DFT (r2SCAN) gives NaGd(SO4)2·H2O (space group P3221) a pressure coefficient of the band gap dE_g/dP of 89.7 meV/GPa, a calculated band gap volume deformation potential of -5.45 eV, a calculated slope of the minimum direct gap vs. ln(V/V$_{0}$) of -5.59 eV, a d ln M/d ln V of 0.00 and a bulk modulus of 60.8 GPa.
r2SCAN+rVV10 predicts that triclinic NbSe$_{2}$Br$_{2}$ (space group P-1) has a pressure coefficient of the band gap dE_g/dP of -74.8 meV/GPa, a calculated band gap volume deformation potential of 1.68 eV, a calculated slope of the minimum direct gap vs. ln(V/V$_{0}$) of 1.40 eV and a bulk modulus of 22.4 GPa.
DFT (r2SCAN) gives CaHf(AsO4)2 (space group I-4m2) a pressure coefficient of the band gap dE_g/dP of 41.5 meV/GPa, a calculated band gap volume deformation potential of -6.19 eV, a calculated slope of the minimum direct gap vs. ln(V/V$_{0}$) of -6.01 eV and a bulk modulus of 149 GPa.
r2SCAN+rVV10 predicts that Tl3AsSe3 (space group R3m) has a pressure coefficient of the band gap dE_g/dP of -186 meV/GPa, a calculated band gap volume deformation potential of 4.64 eV, a calculated slope of the minimum direct gap vs. ln(V/V$_{0}$) of 4.64 eV and a bulk modulus of 24.9 GPa.
r2SCAN+rVV10 gives HfMnBa2Se5 (space group Cmc21) a pressure coefficient of the band gap dE_g/dP of -56.1 meV/GPa, a calculated band gap volume deformation potential of 2.36 eV, a calculated slope of the minimum direct gap vs. ln(V/V$_{0}$) of 1.79 eV, a d ln M/d ln V of 0.09 and a bulk modulus of 42.1 GPa.
DFT (r2SCAN) gives rhombohedral lanthanum tungsten nitride a pressure coefficient of the band gap dE_g/dP of -28.2 meV/GPa, a calculated band gap volume deformation potential of 5.04 eV, a calculated slope of the minimum direct gap vs. ln(V/V$_{0}$) of 4.28 eV and a bulk modulus of 179 GPa.
DFT (r2SCAN) predicts that Zn8TeSe7 (space group F-43m) has a pressure coefficient of the band gap dE_g/dP of 57.2 meV/GPa, a calculated band gap volume deformation potential of -3.58 eV and a bulk modulus of 62.6 GPa.
r2SCAN+U+rVV10 gives triclinic MnSb$_{2}$F$_{12}$ (space group P-1) a pressure coefficient of the band gap dE_g/dP of -80.6 meV/GPa, a calculated band gap volume deformation potential of 2.02 eV, a calculated slope of the minimum direct gap vs. ln(V/V$_{0}$) of 1.99 eV, a d ln M/d ln V of 0.00 and a bulk modulus of 25.0 GPa.
r2SCAN+rVV10 predicts that triclinic Bi$_{2}$BaF$_{12}$ (space group P1) has a pressure coefficient of the band gap dE_g/dP of -2.6 meV/GPa, a calculated band gap volume deformation potential of 0.06 eV, a calculated slope of the minimum direct gap vs. ln(V/V$_{0}$) of -0.27 eV and a bulk modulus of 21.5 GPa.
DFT (r2SCAN) predicts that Ti3Sb2(PO4)6 (space group R3) has a pressure coefficient of the band gap dE_g/dP of 36.0 meV/GPa, a calculated band gap volume deformation potential of -1.78 eV, a calculated slope of the minimum direct gap vs. ln(V/V$_{0}$) of -1.47 eV and a bulk modulus of 49.4 GPa.
r2SCAN+rVV10 gives monoclinic C$_{2}$H$_{4}$BrN$_{3}$ (space group P2$_{1}$/c) a pressure coefficient of the band gap dE_g/dP of 41.1 meV/GPa, a calculated band gap volume deformation potential of -0.60 eV, a calculated slope of the minimum direct gap vs. ln(V/V$_{0}$) of -0.64 eV and a bulk modulus of 14.6 GPa.
DFT (r2SCAN) predicts that monoclinic LiK$_{2}$BO$_{3}$ (space group C2) has a pressure coefficient of the band gap dE_g/dP of 142 meV/GPa, a calculated band gap volume deformation potential of -6.73 eV, a calculated slope of the minimum direct gap vs. ln(V/V$_{0}$) of -6.66 eV and a bulk modulus of 47.5 GPa.
DFT (r2SCAN) gives monoclinic Sm$_{2}$SCl$_{4}$ (space group C2/c) (remark: 4f levels left out) a pressure coefficient of the band gap dE_g/dP of 3.7 meV/GPa, a calculated band gap volume deformation potential of -0.19 eV, a calculated slope of the minimum direct gap vs. ln(V/V$_{0}$) of -0.30 eV and a bulk modulus of 52.5 GPa.
DFT (r2SCAN) predicts that troilite (iron monosulfide) (space group P-62c) has a pressure coefficient of the band gap dE_g/dP of -8.4 meV/GPa, a calculated band gap volume deformation potential of 0.71 eV, a calculated slope of the minimum direct gap vs. ln(V/V$_{0}$) of 0.61 eV, a d ln M/d ln V of 0.33 and a bulk modulus of 84.6 GPa. In experiments on it, the bulk modulus is 82 GPa (300 K, compression data).
r2SCAN+rVV10 gives KAg2SbS4 (space group I-42m) a pressure coefficient of the band gap dE_g/dP of -101 meV/GPa, a calculated band gap volume deformation potential of 3.20 eV, a calculated slope of the minimum direct gap vs. ln(V/V$_{0}$) of 4.72 eV and a bulk modulus of 31.8 GPa.
r2SCAN+rVV10 predicts that orthorhombic caesium peroxide (Cs$_{2}$O$_{2}$) (space group Immm) has a pressure coefficient of the band gap dE_g/dP of 84.1 meV/GPa, a calculated band gap volume deformation potential of -2.38 eV, a calculated slope of the minimum direct gap vs. ln(V/V$_{0}$) of -2.52 eV and a bulk modulus of 28.3 GPa.
r2SCAN+rVV10 gives monoclinic Fe$_{2}$KRbS$_{4}$ (space group C2) a pressure coefficient of the band gap dE_g/dP of -35.0 meV/GPa, a calculated band gap volume deformation potential of 0.76 eV, a calculated slope of the minimum direct gap vs. ln(V/V$_{0}$) of 0.80 eV, a d ln M/d ln V of 0.21 and a bulk modulus of 21.7 GPa.
r2SCAN+U gives triclinic Fe$_{2}$GeO$_{5}$ (space group P-1) a pressure coefficient of the band gap dE_g/dP of 2.8 meV/GPa, a calculated band gap volume deformation potential of -0.40 eV, a calculated slope of the minimum direct gap vs. ln(V/V$_{0}$) of 0.56 eV, a d ln M/d ln V of 0.04 and a bulk modulus of 142 GPa.
DFT (r2SCAN) gives tetragonal zinc tetraphosphide (ZnP$_{4}$) (space group P4$_{1}$2$_{1}$2) a pressure coefficient of the band gap dE_g/dP of -57.0 meV/GPa, a calculated band gap volume deformation potential of 4.04 eV, a calculated slope of the minimum direct gap vs. ln(V/V$_{0}$) of 2.26 eV and a bulk modulus of 71.0 GPa.
r2SCAN+rVV10 gives CaPb2Cl6 (space group P42/mnm) a pressure coefficient of the band gap dE_g/dP of -41.0 meV/GPa, a calculated band gap volume deformation potential of 1.46 eV, a calculated slope of the minimum direct gap vs. ln(V/V$_{0}$) of 1.46 eV and a bulk modulus of 35.7 GPa.
r2SCAN+rVV10 gives monoclinic N$_{3}$H$_{13}$S$_{2}$O$_{8}$ (space group C2) a pressure coefficient of the band gap dE_g/dP of 194 meV/GPa, a calculated band gap volume deformation potential of -4.32 eV, a calculated slope of the minimum direct gap vs. ln(V/V$_{0}$) of -4.51 eV and a bulk modulus of 22.3 GPa.
DFT (r2SCAN) predicts that SrPtP2O7 (space group Imma) has a pressure coefficient of the band gap dE_g/dP of -64.8 meV/GPa, a calculated band gap volume deformation potential of 4.39 eV, a calculated slope of the minimum direct gap vs. ln(V/V$_{0}$) of 4.31 eV and a bulk modulus of 67.6 GPa.
r2SCAN+U predicts that rhombohedral VFeF$_{6}$ (space group R-3) has a pressure coefficient of the band gap dE_g/dP of 25.5 meV/GPa, a calculated band gap volume deformation potential of -0.63 eV, a calculated slope of the minimum direct gap vs. ln(V/V$_{0}$) of -0.19 eV, a d ln M/d ln V of -0.02 and a bulk modulus of 24.6 GPa.
DFT (r2SCAN) gives orthorhombic NbSc$_{2}$BiO$_{8}$ (space group Cmmm) a pressure coefficient of the band gap dE_g/dP of 28.9 meV/GPa, a calculated band gap volume deformation potential of -5.18 eV, a calculated slope of the minimum direct gap vs. ln(V/V$_{0}$) of -5.18 eV and a bulk modulus of 180 GPa.
r2SCAN+rVV10 predicts that Cd3TeSe2 (space group Fdd2) has a pressure coefficient of the band gap dE_g/dP of 49.0 meV/GPa, a calculated band gap volume deformation potential of -2.45 eV, a calculated slope of the minimum direct gap vs. ln(V/V$_{0}$) of -2.45 eV and a bulk modulus of 49.9 GPa.
DFT (r2SCAN) predicts that orthorhombic Ba$_{4}$CaCu$_{2}$O$_{9}$C (space group Amm2) (remark: Its Cu is formally divalent, but has no moment here. Opposed spins weren't tried, and may lie lower and have a far wider gap, so this state and its values may be false) has a pressure coefficient of the band gap dE_g/dP of 45.4 meV/GPa, a calculated band gap volume deformation potential of -3.70 eV, a calculated slope of the minimum direct gap vs. ln(V/V$_{0}$) of -3.20 eV and a bulk modulus of 81.4 GPa.
r2SCAN+rVV10 predicts that orthorhombic Bi$_{2}$Se$_{2}$S (space group Immm) has a pressure coefficient of the band gap dE_g/dP of -99.5 meV/GPa, a calculated band gap volume deformation potential of 3.02 eV, a calculated slope of the minimum direct gap vs. ln(V/V$_{0}$) of 2.30 eV and a bulk modulus of 30.3 GPa.
DFT (r2SCAN) predicts that Y4N2Se2S (space group C2/m) has a pressure coefficient of the band gap dE_g/dP of -44.9 meV/GPa, a calculated band gap volume deformation potential of 3.35 eV, a calculated slope of the minimum direct gap vs. ln(V/V$_{0}$) of 3.52 eV and a bulk modulus of 74.7 GPa.
DFT (r2SCAN) gives tetragonal WSrBa$_{2}$O$_{6}$ (space group I4/m) a pressure coefficient of the band gap dE_g/dP of 13.2 meV/GPa, a calculated band gap volume deformation potential of -1.49 eV, a calculated slope of the minimum direct gap vs. ln(V/V$_{0}$) of -2.30 eV and a bulk modulus of 113 GPa.
DFT (r2SCAN) gives monoclinic Ir$_{3}$Sr$_{2}$O$_{8}$ (space group C2/m) a pressure coefficient of the band gap dE_g/dP of -5.1 meV/GPa, a calculated band gap volume deformation potential of 0.63 eV, a calculated slope of the minimum direct gap vs. ln(V/V$_{0}$) of 1.01 eV, a d ln M/d ln V of 0.67 and a bulk modulus of 123 GPa.
r2SCAN+U gives Na2MnF5 (space group P21/c) a pressure coefficient of the band gap dE_g/dP of -30.7 meV/GPa, a calculated band gap volume deformation potential of 1.33 eV, a calculated slope of the minimum direct gap vs. ln(V/V$_{0}$) of 1.30 eV, a d ln M/d ln V of 0.07 and a bulk modulus of 43.3 GPa.
DFT (r2SCAN) predicts that rhombohedral Ba$_{7}$PtB$_{6}$O$_{18}$ (space group R-3) has a pressure coefficient of the band gap dE_g/dP of 24.4 meV/GPa, a calculated band gap volume deformation potential of -1.71 eV, a calculated slope of the minimum direct gap vs. ln(V/V$_{0}$) of -1.80 eV and a bulk modulus of 70.2 GPa.